Formula, Space group, Case, Functional, Result, observed
MnP4, C2/c, -, r2SCAN, atomic volume 15 Å³ per atom, MnP4 (P-1): volume 14.61 Å³/atom (diffraction)
In₂Ag(111), "Fm3̄m, cubic", -, r2SCAN, γ_surf 0.6 J m⁻², -
FeVMoO7, P-1, -, r2SCANh, highest magnetic moment on any atom 4.00 μB; saturation magnetization 0.00 T; energy gain of the FM state over the most stable alternative spin configuration -5 meV per magnetic atom, "ordered moment 4 μB (for Fe, at 4 K, by neutron diffraction)"
AlTm, "Cmcm, orthorhombic", -, r2SCAN+rVV10, ΔHf -0.4 eV per atom, -
rubidium (Rb), "Fm3̄m, cubic", (111) face, r2SCAN+rVV10, γ_surf 0.1 J m⁻², -
Zn₁₅Ho₂Li₂, "R3̄m, rhombohedral", -, r2SCAN+rVV10, ΔHf -0.3 eV per atom, -
rock-salt PbSe, Fm-3m, interstitial Zn, "the study of a defect (r2SCAN+rVV10, against HSE06's band edges)", E_f(defect) at EF = (EV + EC)/2 for the most favorable chemical potentials 0.92 eV; interstitial formation energy at mid-gap (elemental reference) 0.60 eV, -
Hf₃Ge₂, "P4/mbm, tetragonal", -, r2SCAN, total magnetic moment per atom 0.0 μB per atom, -
ordered Bi₂Te₂.₅S₀.₅, "Cm, monoclinic", -, r2SCAN+rVV10, atomic volume 34 Å³ per atom, -
Mn₅Cu₂NdO₁₂, "Immm, orthorhombic", -, r2SCAN, crystal density 6.24 g/cm³; decomposition energy ΔEd (compound minus competing phases) 13 meV per atom; DOS at the Fermi level 0.20 per eV per atom, -
Na4SnSe4, P-421c, -, r2SCAN, bulk elastic modulus 22 GPa, -
WCaSrBaO₆, "Cm, monoclinic", -, HSE06, total magnetic moment per atom 0.0 μB per atom, -
La5N4F, Immm, (011) surface, r2SCAN, work function φ 2.0 eV, -
TaHf₁₅C₈N₈, "P1, triclinic", -, r2SCAN, atomic volume 12 Å³ per atom, -
In₂Zn₂O₅(112̄0), "R3m, rhombohedral", -, r2SCAN, γ_surf 0.9 J m⁻², -
Al₄Au₄Sr₃(111), "I4̄3m, cubic", -, r2SCAN, γ_surf 0.9 J m⁻², -
Ni3CrTe4, P-43m, -, r2SCAN, G-modulus 21 GPa; elastic modulus (E) 54 GPa, -
VTa₃O₈, "Cm, monoclinic", -, r2SCAN, bulk elastic modulus 155 GPa, -
In₅P₃Te₃, "Pmm2, orthorhombic", -, r2SCAN+rVV10, crystal density 5.29 g/cm³; decomposition energy ΔEd (compound minus competing phases) 18 meV per atom; atomization energy per atom 3.21 eV per atom, -
HfSr₂O₄, "P4₂/ncm, tetragonal", Tl dopant on a Sr site (TlSr), "the study of a defect (r2SCAN, along one configuration coordinate)", FWHM of the defect emission band at 300 K 0.67 eV; Huang-Rhys factor of the defect 24.5, -
spinel Y2CdSe4, Fd-3m, neutral Se vacancy, r2SCAN+rVV10, ΔM_tot per vacancy 0.00 μB, -
FeCo4Ni7, P-1, (122) surface, r2SCAN, γ_surf 2.2 J m⁻², -
VAl₂₀Y₁₁O₄₈, "F222, orthorhombic", -, HSE06, calculated band-gap energy 4.2 eV, -
W7Mo24Pt, Fm-3m, -, r2SCAN, crystal density 12.51 g/cm³; decomposition energy ΔEd (compound minus competing phases) 35 meV per atom; atomization energy per atom 6.13 eV per atom; DOS at the Fermi level 0.68 per eV per atom, -